Computed values

TiS2 (P-3m1), sheet, 5 layers | DFT (LDA) | work function 5.93 eV
GaAuMg2Li4 (R3m), (11-20) facet, 6.9 Å film | DFT-PBE | work function 3.70 eV
GeSnI4, Ag substituting for Sn in a sheet, 16.7% Ag | rSCAN | work function 6.05 eV
TaHfSe4, substitutional chlorine on the selenium site (Cl_Se) (next to 1 Hf and 2 Ta) in a sheet, under -3% of biaxial strain in its plane, 12.5% Cl | DFT-PBE (remark: doubtful) | work function 4.93 eV
rock-salt ZrN (Fm-3m), (110) facet, 9.7 Å film | rev-vdW-DF2 | work function 3.06 eV; vs expt.: ZrN (Fm-3m): work function = 3.9 eV
MnP-type PdGe (Pnma), (010) surface, 5.4 Å film | DFT-PBEsol | work function 4.51 eV
γ′-AlCu3, (001) facet, 13.7 Å film | DFT-PBE | work function 4.42 eV
Ti2CN (R-3m), (10-10) facet, 3.5 Å film | DFT-PBEsol | work function 3.27 eV
TaZr2C3 (P-3m1), (10-10) facet, 8.4 Å film | DFT-PBEsol | work function 3.61 eV
rutile VO2 (P42/mnm), (100) facet, 9.1 Å film | DFT-PBEsol | work function 5.70 eV; vs expt.: VO2 (P21/c): work function = 4.81 eV
Ni3S2 (R32), (0001) surface, 4.8 Å film | RPBE | work function 5.15 eV
LaPd2Sb2 (P4/nmm), (100) surface, 9.3 Å film | DFT-r2SCAN | work function 4.15 eV
SnInAg (P3m1), (11-20) facet, 6.7 Å film | DFT-PBEsol | work function 4.06 eV
epsilon-SnAg3 (Pmmn), (100) facet, 7.2 Å film | r2SCAN+rVV10 | work function 4.52 eV
Mo2Ti2CN (I-4m2), (100) facet, 6.4 Å film | RPBE | work function 3.36 eV
CdI2-type NiTe2, (10-10) facet, 6.6 Å film | DFT (LDA) | work function 5.19 eV; vs expt.: NiTe2 (P-3m1): work function = 4.5 eV (single crystal, (0001) face, 300 K, low-energy cutoff in two-photon photoemission)
epsilon-Sn2Au, (100) facet, 7.1 Å film | DFT-PBE | work function 4.03 eV
CrWSn2S8 (Pmm2), 2D sheet, 2 layers | optB88-vdW (remark: doubtful) | work function 3.90 eV
CsCl-type RuHf, (110) facet, 9.1 Å film | DFT (LDA) | work function 4.65 eV
FeNiS4 (P2/m), (110) surface, 10.8 Å film | optB88-vdW (remark: doubtful) | work function 4.78 eV
NiPdSi2 (P21/m), (001) facet, 11.7 Å film | DFT-PBE | work function 4.52 eV
alpha-Ta2C (P-3m1), (10-10) surface, 13.4 Å film | DFT-PBEsol | work function 3.72 eV
Co2CeSi2 (I4/mmm), (100) facet, 7.8 Å film | DFT-r2SCAN | work function 4.14 eV
MnP-type CoAs, (010) facet, 5.2 Å film | r2SCAN+rVV10 (remark: doubtful) | work function 5.01 eV
Hf4S4Te3Se, sheet | DFT-PBE | work function 4.99 eV
D023-ZrGa3 (I4/mmm), (100) surface, 10.0 Å film | DFT-r2SCAN | work function 4.10 eV
CuO (P42/mmc), (101) facet, 10.3 Å film | DFT-PBE | work function 5.45 eV; vs expt.: CuO (C2/c): work function = 5.34 eV (photoemission)
Re3Ni, (0001) film, about 9 Å thick | MS2 | work function 5.44 eV
CoSi2, thin film exposing the (111) face, about 9 Å thick | DFT-PBE | work function 5.17 eV
ZrC, thin film exposing the (001) face, about 9 Å thick, with Hf for the outermost Zr | DFT-PBE | work function 4.06 eV
ordered SnTe0.5S0.5Se (P2/m), 2D sheet, 1 layer | optB88-vdW (remark: doubtful) | work function 5.07 eV
face-centered cubic Ru, (111) facet, 6.5 Å film | optB88-vdW | work function 5.35 eV; vs expt.: Ru (P63/mmc): work function = 4.6 eV (metallic Ru on electrode surface)